Calculations on Cs2HgGeTe4 (space group I-42m, No. 121) with HSE06 hybrid DFT yield a computed bandgap of 1.05 eV. With r2SCAN meta-GGA, we obtain for Ag5Hg4P8Cl5 (space group C2/m, No. 12) a bulk modulus B_0 of 59 GPa. With r2SCAN meta-GGA, we obtain for KCl (210) a surface energy per unit area of 0.24 J m-2. Experiment gives KCl (Fm-3m) a mean surface energy of 0.11 J/m² (298 K). With r2SCAN meta-GGA, we obtain for CrNi15Si24 (space group P3m1, No. 156) a bulk modulus B_0 of 163 GPa. With r2SCAN+rVV10, we obtain for SrZnBi2 (space group I4/mmm, No. 139) a volume of 29.3 Å^3/atom. With r2SCAN meta-GGA, we obtain for Ca2WO5 (21-1) (space group P21/c, No. 14) a surface energy per unit area of 0.51 J m-2. With the study of a defect (r2SCAN, against HSE06's band edges, with one trapped carrier's self-interaction removed), we obtain for Au at the Sc position in La3Sc5O12 (space group Ia-3d, No. 230) a mid-gap defect formation energy in the most favourable chemical-potential limit of 1.58 eV. Calculations on CdGaSbS (space group R3m, No. 160) with r2SCAN meta-GGA yield a net spin moment of 0.00 μ_B/atom. With r2SCAN meta-GGA, we obtain for Li2RhGa (space group F-43m, No. 216) a ΔH_f of -0.49 eV per atom. Calculations on a neutral Pb vacancy in Tl2PbHfSe4 (space group C2/c, No. 15) (Pb-rich conditions) with r2SCAN+rVV10 yield an energy of formation of 1.71 eV. With r2SCAN+U, we obtain for NdFeO3 (space group Pnma) a m_h* along the heaviest direction of 2.01 m_0, a splitting between the top two valence bands at the VBM of 0.02 eV, a closest approach in energy of the top valence band to the next lower band around the VBM of 0.00 eV and a depth of the highest opposite-spin valence state below the valence band maximum of 0.00 eV. With RPBE, we obtain for the (11-20) surface of La3Rh2 (space group R-3) (slab: large) an energy of adsorption of CO (GGA-RPBE) of -1.991 eV. Calculations on a neutral Zn vacancy in ZnSc4N3 (space group P63/mmc, No. 194) with r2SCAN meta-GGA yield a change in net spin moment caused by a single vacancy of -1.49 μB. Calculations on Gd2SCl4 (space group C2/c, No. 15) with an estimate of Ce³⁺'s light (PBEsol ΔSCF and a learned potential's force constants) yield an estimated Stokes shift of the Ce³⁺ emission of 0.16 eV and a predicted full width at half maximum of each of the two Ce³⁺ emission sub-bands at 300 K of 159 meV. Calculations on Ag2HgSnTeSe3 (space group Cm, No. 8) with the study of doping limits (r2SCAN+rVV10, against HSE06's band edges) yield an n-type Fermi-level limit below E_C of -0.22 eV and a p-type doping limit above the VBM of 0.12 eV. Calculations on a neutral Mg vacancy in Mg2GeO4 (space group Fd-3m, No. 227) with r2SCAN meta-GGA yield a change in net spin moment caused by a single vacancy of 2 μB.